Simulation summary

Within GGA-PBE, Ta2N (space group P-31m) (remark: doubtful: it includes the strain energy of another functional's geometry) is found to have a formation energy per atom of -0.90 eV/atom. Experiment gives it a formation enthalpy of -270.7 kJ/mol, or -0.9352 eV/atom (298.15 K, combustion bomb calorimetry). monoclinic Sn<sub>4</sub>S<sub>5</sub>Se<sub>3</sub> (space group Cm, #8) (-2% equibiaxial strain in (001)) was studied in GGA-PBEsol (remark: doubtful), where its direction-averaged hole mass m<sub>h</sub> (harmonic mean) equals 0.566 m0. hexagonal MgZnGeSb<sub>2</sub> (space group P-6m2, #187) (at p = 1 GPa) was studied in r²SCAN, where its a equals 4.217 Å, its c-axis length equals 16.75 Å, its ρ equals 5.224 g/cm^3, its ⟨d<sub>NN</sub>⟩ equals 2.642 Å, its shortest bond length from Zn to its first coordination sphere equals 2.465 Å and its longest Zn bond length in the first coordination shell equals 2.628 Å. monoclinic HfZr<sub>2</sub>TiSi<sub>4</sub> (space group Pm, #6) (-3% equibiaxial strain in (001)) was studied in r²SCAN, where its strain energy E<sub>s</sub> equals 33.72 meV atom⁻¹ and its average in-plane stress (tensile positive) equals -11.21 GPa. Within r²SCAN, monoclinic Li<sub>2</sub>N<sub>2</sub>S<sub>3</sub>O<sub>3</sub> (space group C2, #5) (-1% [100] uniaxial strain) is found to have a strain energy E<sub>s</sub> of 0.197 meV atom⁻¹ and a uniaxial tensile stress (negative in compression) of -0.417 GPa. Within vdW-DF-C09, tetragonal SnCdS<sub>2</sub> (space group P4/mmm, #123) is found to have an average volume per atom of 21.9 Å^3/atom. Within HSE, low quartz (silica) (+2% equibiaxial strain in (0001)) is found to have a calculated min. direct gap of 7.703 eV. As measured, unstrained SiO2 (P42/mnm) has an optical gap of 8.75 eV (single crystal, 290 K, optical absorption threshold). Within MACE-MPA-0 (machine-learned potential), rhombohedral Na<sub>2</sub>TaNbO<sub>6</sub> (space group R3, #146) (+2% equibiaxial strain in (0001)) is found to have an average volume per atom of 12.8 Å^3/atom. Within GGA-PBEsol, tetragonal Mn<sub>3</sub>IrP (space group P-4m2, #115) is found to have a magnetization M of 0.00 μB per atom. Within GGA-PBEsol, tetragonal Fe<sub>2</sub>Co<sub>3</sub>Ni<sub>3</sub> (space group P4mm, #99) (+4.5% equibiaxial strain in (110)) is found to have an a of 3.521 Å, a c-axis length of 7.268 Å, a ρ of 8.583 g/cm^3, a ⟨d<sub>NN</sub>⟩ of 2.401 Å, a shortest bond length from Ni to its first coordination sphere of 2.401 Å and a longest Ni bond length in the first coordination shell of 2.575 Å. Within MS2, hexagonal Ba<sub>2</sub>Hf<sub>2</sub>Se<sub>3</sub>Te<sub>3</sub> (space group P-6m2, #187) is found to have a calculated VBM–CBM gap of 0.00 eV. Within GGA-PBE, trigonal GeSi<sub>3</sub> (space group P3m1, #156) (-0.8% [0001] uniaxial strain) is found to have an average volume per atom of 21.1 Å^3/atom.